Within r2SCAN, a Se_Cl center in Ac2O2BrCl in P4mm, #99 (1 of 4 replaced) is found to have a substitution energy of 3.14 eV.

A neutral Li interstitial in VS2O8 in R3 (33-atom cell) was studied in PBEsol+U (remark: doubtful), where its theoretical widest gap near the Fermi level equals 0.981 eV.

A sheet of CdZnCl4 in P2/m (1 layer) was studied in PBE+D3(BJ), where its formation energy equals -1.13 eV/atom.

An ultrathin sheet of CdCoBr4 was studied in LDA, where its theoretical band gap equals 0.00 eV.

α-quartz GeO2 in P3121 was studied in HSE06, where its theoretical band gap equals 5.31 eV. In experiments on it, the band gap is 6.6 eV (hexagonal, quartz type).

The (100) surface of stishovite (SiO2) in P42/mnm (18.9 Å film) was studied in revPBE, where its theoretical band gap equals 4.69 eV. When bulk SiO2 (P42/mnm) is measured, the optical gap is 8.75 eV (single crystal, 290 K, optical absorption threshold).

The (110) surface of Sn3Si in I-42d (5.6 Å film) was studied in SevenNet-l3i5 (machine-learned potential), where its surface energy equals 0.22 J/m2.

Within PBEsol, a Sn_In center in HgIn2S4 in I41/amd, #141 (1 of 8 replaced) is found to have a theoretical widest gap near the Fermi level of 0.236 eV and a theoretical gap between filled and empty levels of 0.000 eV. Experimentally, undoped HgIn2S4 (spinel, Fd-3m) has a band gap of 2.0 eV.